Experimentally, Co2TiSi (L2_1 Heusler, Fm-3m) has a saturation moment per atom of 0.49 μB (5 K, SQUID magnetometry). DFT-r2SCAN predicts that tetragonal Co<sub>2</sub>TiSi [#123] has a maximum local magnetic moment of 1.13 μ_B, a μ_0M_s of 0.51 T, an unsigned degree of spin polarisation at E<sub>F</sub> of 89 % and an energy advantage of parallel spin alignment over the best alternative arrangement of 16 meV per magnetic atom.
DFT-r2SCAN gives rhombohedral CuAl<sub>2</sub>Cr<sub>3</sub>S<sub>8</sub> [#160] an incompressibility of 98 GPa.